First-principles data

According to LDA, GaAl3N4 (space group P3m1) (+0.8% uniaxial strain along [0001]) has a lattice constant a of 3.105 Å, a lattice constant c of 10.09 Å, a density of 4.074 g/cm³, a mean distance to the nearest neighbour of 1.892 Å, a shortest distance from Al to its first shell of neighbours of 1.887 Å and a longest distance from Al to its first shell of neighbours of 1.896 Å. According to PBEsol, FePtNi$_{2}$ (space group Pmma) has a lattice constant a of 5.235 Å, a lattice constant b of 3.540 Å, a lattice constant c of 5.162 Å, a density of 12.79 g/cm³ and a mean distance to the nearest neighbour of 2.463 Å. According to PBE, Pb$_{2}$ZrSnO$_{6}$ (space group R3m) (uniaxial strain ∥ [0001]: -2.25%) has a lattice constant a of 5.919 Å, a lattice constant c of 14.34 Å, a density of 8.247 g/cm³, a mean distance to the nearest neighbour of 2.138 Å, a shortest distance from Sn to its first shell of neighbours of 2.050 Å and a longest distance from Sn to its first shell of neighbours of 2.121 Å. According to PBE, Zr2Mn3Fe9As7 (space group P-6) has a lattice constant a of 9.377 Å and a lattice constant c of 3.716 Å. At the r2SCAN level, In$_{3}$Cu$_{5}$O$_{4}$ (space group C2) shows a lattice constant a of 6.130 Å, a lattice constant b of 7.356 Å, a lattice constant c of 8.878 Å, a density of 6.066 g/cm³, a mean distance to the nearest neighbour of 1.949 Å and a β of the conventional cell of 96.69 °. At the PBE+D3(BJ) level, In₃TeSeS (space group Cm) (biaxially strained by +2% in the (100) plane) shows a lattice constant a of 20.42 Å, a lattice constant b of 4.162 Å, a lattice constant c of 10.06 Å, a density of 5.109 g/cm³, a mean distance to the nearest neighbour of 2.650 Å and a shortest distance from S to its first shell of neighbours of 2.540 Å. According to r2SCAN, Na$_{4}$CuPdF$_{8}$ (space group P$\bar{1}$) (-0.8% (100) biaxial strain) has a lattice constant a of 3.323 Å, a lattice constant b of 5.702 Å, a lattice constant c of 9.220 Å, a density of 3.946 g/cm³, a mean distance to the nearest neighbour of 2.030 Å and a shortest distance from Na to its first shell of neighbours of 2.229 Å. At the PBEsol level, VTaO$_{4}$ (space group I4$_{1}$md) (-1% (001) biaxial strain) shows a lattice constant a of 6.560 Å, a lattice constant c of 5.993 Å, a density of 7.620 g/cm³, a mean distance to the nearest neighbour of 1.958 Å, a shortest distance from V to its first shell of neighbours of 1.940 Å and a longest distance from V to its first shell of neighbours of 2.008 Å. At the PBE level, B2 RuAl (space group Pm-3m) (at 7.5 GPa) shows a lattice constant a of 2.969 Å, a density of 8.122 g/cm³, a mean distance to the nearest neighbour of 2.572 Å, a shortest distance from Al to its first shell of neighbours of 2.572 Å, a longest distance from Al to its first shell of neighbours of 2.572 Å and a change in volume of -3.351 %. When RuAl (Pm-3m) at ambient pressure is measured, a = 2.992 Å (diffraction). When RuAl (CsCl type (B2), Pm-3m) at ambient pressure is measured, the density is 7.87 g/cm³ (theoretical density). According to PBE, CoNi$_{4}$Si$_{10}$ (space group Immm) has a lattice constant a of 3.838 Å, a lattice constant b of 5.396 Å, a lattice constant c of 19.19 Å, a density of 4.803 g/cm³ and a mean distance to the nearest neighbour of 2.329 Å. At the PBE+D3(BJ) level, W$_{4}$Se$_{7}$Te (space group Cm) (-1.2% (100) biaxial strain) shows a lattice constant a of 26.65 Å, a lattice constant b of 3.268 Å, a lattice constant c of 5.654 Å, a density of 9.769 g/cm³, a mean distance to the nearest neighbour of 2.545 Å and a shortest distance from Te to its first shell of neighbours of 2.705 Å. According to r2SCAN, Pd$_{2}$Ni$_{6}$Ge$_{7}$Si (space group Pm) (+1% (001) biaxial strain) has a lattice constant a of 5.492 Å, a lattice constant b of 3.483 Å, a lattice constant c of 11.68 Å, a density of 8.184 g/cm³, a mean distance to the nearest neighbour of 2.356 Å and a shortest distance from Ni to its first shell of neighbours of 2.236 Å. At the PBE level, Bi$_{2}$FeAlO$_{6}$ (space group R3) (uniaxial strain ∥ [0001]: +3%) shows a lattice constant a of 5.525 Å, a lattice constant c of 14.27 Å, a density of 7.879 g/cm³, a mean distance to the nearest neighbour of 1.997 Å, a shortest distance from Fe to its first shell of neighbours of 1.948 Å and a longest distance from Fe to its first shell of neighbours of 2.249 Å. According to PBEsol, GaScO$_{3}$ (space group Cm) has a lattice constant a of 11.78 Å, a lattice constant b of 3.090 Å, a lattice constant c of 6.418 Å, a density of 4.829 g/cm³, a mean distance to the nearest neighbour of 1.944 Å and a β of the conventional cell of 106.7 °. At the PBEsol level, RuNiAl$_{2}$ (space group P4/mmm) shows a lattice constant a of 2.971 Å, a lattice constant c of 5.675 Å, a density of 7.084 g/cm³, a mean distance to the nearest neighbour of 2.534 Å, a shortest distance from Ni to its first shell of neighbours of 2.533 Å and a longest distance from Ni to its first shell of neighbours of 2.971 Å. At the r2SCAN level, B20 RuGe (space group P213) (at 3 GPa) shows a lattice constant a of 4.832 Å, a density of 10.23 g/cm³, a mean distance to the nearest neighbour of 2.445 Å, a shortest distance from Ge to its first shell of neighbours of 2.445 Å, a longest distance from Ge to its first shell of neighbours of 2.470 Å and a change in volume of -1.526 %. In experiments on RuGe (FeSi type, P213) at ambient pressure, a = 4.846 Å (x-ray diffraction). According to PBE, WMoO$_{6}$ (space group P4/mmm) has a lattice constant a of 5.401 Å, a lattice constant c of 3.819 Å, a density of 5.601 g/cm³ and a mean distance to the nearest neighbour of 1.908 Å. According to PBE, AuSn$_{2}$ (space group Pbca) (-1.5% (001) biaxial strain) has a lattice constant a of 6.945 Å, a lattice constant b of 7.053 Å, a lattice constant c of 12.36 Å, a density of 9.532 g/cm³, a mean distance to the nearest neighbour of 2.770 Å and a shortest distance from Au to its first shell of neighbours of 2.766 Å. Measurements on AuSn2 (Pbca) find a = 6.898, b = 7.011, c = 11.773 Å (diffraction, on the paper's own axes). Measurements on unstrained AuSn2 (Pbca) find a density of 10.168 g/cm³ (296.9 K, specific gravity of alloy at this composition). At the PBEsol level, Y2Zn17 (space group R-3m) (+2.4% uniaxial strain along [0001]) shows a lattice constant a of 8.772 Å, a lattice constant c of 13.19 Å, a density of 7.307 g/cm³, a mean distance to the nearest neighbour of 2.606 Å, a shortest distance from Y to its first shell of neighbours of 3.097 Å and a longest distance from Y to its first shell of neighbours of 3.425 Å. Measurements on unstrained Y2Zn17 (R-3m) find a = 8.971, c = 13.139 Å (single crystal, single-crystal diffraction). At the r2SCAN+D3(BJ) level, Sb4S3Te3 (space group C2/m) (at 3 GPa) shows a lattice constant a of 19.80 Å, a lattice constant b of 4.022 Å, a lattice constant c of 6.806 Å, a density of 5.941 g/cm³ and a mean distance to the nearest neighbour of 2.738 Å. According to PBEsol, TiRu2Al (space group P4/mmm) (+2% uniaxial strain along [001]) has a lattice constant a of 3.003 Å, a lattice constant c of 6.117 Å, a density of 8.336 g/cm³, a mean distance to the nearest neighbour of 2.614 Å, a shortest distance from Ti to its first shell of neighbours of 2.622 Å and a longest distance from Ti to its first shell of neighbours of 2.622 Å. According to PBE, BaTiO3 (space group Amm2) (-3% biaxial strain in the (010) plane) has a lattice constant a of 3.863 Å, a lattice constant b of 5.888 Å, a lattice constant c of 5.684 Å, a density of 5.992 g/cm³, a mean distance to the nearest neighbour of 2.052 Å and a shortest distance from Ba to its first shell of neighbours of 2.715 Å. Experiment gives BaTiO3 (Amm2) a = 3.984, b = 5.674, c = 5.692 Å (diffraction, on the paper's own axes). Experiment gives unstrained BaTiO3 (P4mm) a density of 5.9 g/cm³. At the PBEsol level, L12 MnNi$_{3}$ (space group Pm$\bar{3}$m) (-0.5% (111) biaxial strain) shows a lattice constant a of 3.496 Å, a density of 8.979 g/cm³, a mean distance to the nearest neighbour of 2.466 Å, a shortest distance from Ni to its first shell of neighbours of 2.466 Å, a longest distance from Ni to its first shell of neighbours of 2.478 Å and a strain normal to the (111) plane of 0.258 %. In experiments on unstrained MnNi3 (L1_2, Pm-3m), a = 3.59 Å. According to PBEsol, NiAs-type MoN (space group P6$_{3}$/mmc) (+2% (0001) biaxial strain) has a lattice constant a of 2.886 Å, a lattice constant c of 5.586 Å, a density of 9.063 g/cm³, a mean distance to the nearest neighbour of 2.174 Å, a shortest distance from N to its first shell of neighbours of 2.174 Å and a longest distance from N to its first shell of neighbours of 2.174 Å. In experiments on unstrained MoN (hexagonal), the density is 9.2 g/cm³ (298 K). According to PBEsol, stannite Cu$_{2}$CdSnSe$_{4}$ (space group I$\bar{4}$2m) (-2.4% (001) biaxial strain) has a lattice constant a of 5.665 Å, a lattice constant c of 11.77 Å, a density of 5.930 g/cm³, a mean distance to the nearest neighbour of 2.433 Å, a shortest distance from Cu to its first shell of neighbours of 2.377 Å and a longest distance from Cu to its first shell of neighbours of 2.377 Å. Experimentally, unstrained Cu2CdSnSe4 (tetragonal, I-42m) has a = 5.832 Å and a density of 5.75 g/cm³ (experimental). At the PBE level, ScHf$_{3}$ (space group P6$_{3}$/mmc) (uniaxial strain ∥ [0001]: +0.8%) shows a lattice constant a of 6.425 Å, a lattice constant c of 5.086 Å, a density of 10.60 g/cm³, a mean distance to the nearest neighbour of 3.147 Å, a shortest distance from Sc to its first shell of neighbours of 3.150 Å and a longest distance from Sc to its first shell of neighbours of 3.213 Å. At the PBE+U level, SrV$_{7}$O$_{12}$ (space group R$\bar{3}$) shows a lattice constant a of 10.77 Å and a lattice constant c of 6.577 Å. At the PBE level, Mg$_{3}$Zn$_{3}$P$_{4}$ (space group P$\bar{4}$3m) shows a lattice constant a of 5.841 Å, a density of 3.274 g/cm³ and a mean distance to the nearest neighbour of 2.518 Å. At the PBE level, beta-Sn$_{3}$N$_{4}$ (uniaxial strain ∥ [0001]: +1.5%) shows a lattice constant a of 8.903 Å, a lattice constant c of 3.523 Å, a density of 5.659 g/cm³, a mean distance to the nearest neighbour of 2.056 Å, a shortest distance from N to its first shell of neighbours of 2.047 Å and a longest distance from N to its first shell of neighbours of 2.079 Å. As measured, unstrained Sn3N4 (γ, spinel, Fd-3m) has a density of 7.42 g/cm³. At the PBE level, CoNiO2 (space group P2/m) (+2.4% biaxial strain in the (100) plane) shows a lattice constant a of 2.960 Å, a lattice constant b of 2.965 Å, a lattice constant c of 4.355 Å, a density of 6.498 g/cm³, a mean distance to the nearest neighbour of 2.095 Å and a shortest distance from Co to its first shell of neighbours of 2.095 Å. At the PBE level, RuNiGe$_{2}$ (space group P2$_{1}$) (+3% (010) biaxial strain) shows a lattice constant a of 4.899 Å, a lattice constant b of 4.697 Å, a lattice constant c of 4.956 Å, a density of 8.883 g/cm³, a mean distance to the nearest neighbour of 2.447 Å and a shortest distance from Ru to its first shell of neighbours of 2.470 Å. According to r2SCAN+D3(BJ), BiSbTe$_{3}$ (space group P3m1) (uniaxial strain ∥ [11$\bar{2}$0]: +1.5%) has a lattice constant a of 4.341 Å, a lattice constant c of 30.91 Å, a density of 6.982 g/cm³, a mean distance to the nearest neighbour of 3.063 Å, a shortest distance from Sb to its first shell of neighbours of 3.005 Å and a longest distance from Sb to its first shell of neighbours of 3.180 Å.